DFT results

GaInO3 (P63/mmc), on the lattice of ScInO3; DFT (PBE) (remark: without LO-TO splitting); ω$_{max}$(Γ) 524 1/cm
ZnMgO$_2$ (No. 156), biaxially strained by -3% in the (10-10) plane, cell otherwise fixed; r2SCAN+D4; relative permittivity ε$_r$ (electronic contribution, averaged over directions) 3.659; isotropically averaged refractive index n(λ → ∞) 1.913
Mn3Ru3In2C2 (P4mm); DFT (r2SCAN) (remark: doubtful: it includes the strain energy of another functional's geometry); formation enthalpy -0.05 eV atom⁻¹
ZrGeO$_4$ (No. 115), at p = 6 GPa; rigid-ion Morse (force field); mean atomic volume 10.3 Å³ per atom [experiment: ZrGeO4 (I41/a) at ambient pressure: volume 10.41 Å³/atom (diffraction)]
MoPAs (Cm), +2.4% uniaxial strain along [100]; DFT (PBEsol); mean atomic volume 15.7 Å³ per atom
Y$_2$GeSiO$_7$ (No. 6), -1% biaxial strain parallel to (001); HSE06@PBE; computed energy band gap 5.98 eV
rutile-type ZrO2 (P42/mnm); MACE-MPA-0 (machine-learned potential); mean atomic volume 13.3 Å³ per atom [experiment: ZrO2 (P21/c): volume 11.70 Å³/atom (diffraction)]
Ru$_2$Ca$_2$N$_3$F$_3$ (No. 42); DFT (PBE); formation enthalpy -1.27 eV atom⁻¹